Calculated properties

Q: What does HSE give for monoclinic CdSrP<sub>2</sub>O<sub>7</sub> (space group P2<sub>1</sub>/c)?
A: The calculated band gap is 5.68 eV.

Q: What does HSE give for CsY2InSe4 (space group P-6m2)?
A: The calculated band gap is 1.83 eV.

Q: What does r²SCAN give for monoclinic ordered Hf<sub>0.5</sub>Ti<sub>0.5</sub>IrAs (space group Pm)?
A: The calculated band gap is 0.43 eV.

Q: What does HSE give for orthorhombic IrCrTe (space group Amm2)?
A: The calculated band gap is 0.00 eV.

Task: estimate the HSE result for Na3AlP3O9N (space group P213).
Answer: calculated band gap 6.92 eV

As measured, C (Fd-3m) has a band gap of 5.5 eV (diamond, 298 K).
Q: What does GW (G0W0@r²SCAN) give for C (space group Fd-3m)?
A: The calculated band gap is 5.76 eV.

Q: What does HSE give for Cs3ZnF6 (space group C2/m)?
A: The calculated band gap is 0.44 eV.

Q: What does HSE give for rhombohedral ULa<sub>3</sub>K<sub>3</sub>Se<sub>8</sub> (space group R-3m)?
A: The calculated band gap is 2.69 eV.

Task: estimate the HSE result for rhombohedral OsY<sub>6</sub>O<sub>12</sub> (space group R-3).
Answer: calculated band gap 1.51 eV

As measured, USbTe (P4/nmm) has a band gap of 0 eV (a metal, no gap).
Task: estimate the HSE result for USbTe (space group P4/nmm).
Answer: calculated band gap 0.00 eV

Task: estimate the HSE result for hexagonal CdCrBaH<sub>6</sub> (space group P-6m2).
Answer: calculated band gap 0.00 eV

Q: What does HSE give for monoclinic Sn<sub>2</sub>PtPdTi<sub>2</sub> (space group Pm)?
A: The calculated band gap is 0.92 eV.

Task: estimate the HSE result for monoclinic CsC<sub>3</sub>ON<sub>3</sub> (space group P2<sub>1</sub>/c).
Answer: calculated band gap 3.76 eV

Q: What does HSE give for orthorhombic CuRb<sub>2</sub>F<sub>4</sub> (space group Cmce)?
A: The calculated band gap is 4.91 eV.

Task: estimate the r²SCAN result for orthorhombic Pt<sub>6</sub>Ti<sub>5</sub>Mg (space group Immm).
Answer: calculated band gap 0.00 eV

Task: estimate the HSE result for monoclinic WLa<sub>3</sub>O<sub>7</sub> (space group P2<sub>1</sub>/m).
Answer: calculated band gap 1.32 eV

Q: What does HSE give for monoclinic Sn<sub>3</sub>AgBa<sub>3</sub> (space group C2/m)?
A: The calculated band gap is 0.00 eV.

Task: estimate the HSE result for trigonal RhNa<sub>2</sub>RbH<sub>6</sub> (space group P-3m1).
Answer: calculated band gap 3.46 eV

Q: What does HSE give for NiPt2 (space group Cmcm)?
A: The calculated band gap is 0.00 eV.

Task: estimate the HSE result for rhombohedral HfAg<sub>2</sub>TeO<sub>6</sub> (space group R3).
Answer: calculated band gap 2.35 eV

Task: estimate the HSE result for orthorhombic MgP<sub>8</sub>N<sub>14</sub> (space group Cmcm).
Answer: calculated band gap 5.30 eV

Task: estimate the HSE result for trigonal SnSb<sub>2</sub>O<sub>6</sub> (space group P-31m).
Answer: calculated band gap 2.26 eV

Q: What does HSE give for monoclinic MoAlCa<sub>2</sub>O<sub>6</sub> (space group P2<sub>1</sub>/c)?
A: The calculated band gap is 1.55 eV.

Q: What does r²SCAN give for orthorhombic Cu<sub>4</sub>AgF<sub>7</sub> (space group Imm2)?
A: The calculated band gap is 0.37 eV.

Task: estimate the HSE result for KSrMnCl6 (space group C2/c).
Answer: calculated band gap 1.81 eV

Q: What does HSE give for monoclinic In<sub>2</sub>FeLi<sub>3</sub>O<sub>6</sub> (space group C2/m)?
A: The calculated band gap is 3.68 eV.

Task: estimate the HSE result for Y3O3S (space group R-3).
Answer: calculated band gap 1.39 eV

In the lab, WO3 (P21/c) shows a band gap of 2.7 eV (indirect).
Task: estimate the GW (G0W0@r²SCAN) result for orthorhombic WO<sub>3</sub> (space group P2<sub>1</sub>2<sub>1</sub>2<sub>1</sub>).
Answer: calculated band gap 3.31 eV

Q: What does GW (G0W0@HSE06) give for monoclinic HgAg<sub>2</sub>SiTeSe<sub>3</sub> (space group Cm)?
A: The calculated band gap is 1.09 eV.

Task: estimate the r²SCAN+rVV10 result for RbTc3Br10 (space group C2/m).
Answer: calculated band gap 0.87 eV

Task: estimate the r²SCAN+rVV10 result for monoclinic C<sub>13</sub>H<sub>8</sub>Cu<sub>2</sub>N<sub>3</sub>O<sub>4</sub> (space group Cc).
Answer: calculated band gap 1.32 eV

Task: estimate the r²SCAN+U result for LaMo2F11 (space group Ibam).
Answer: calculated band gap 2.63 eV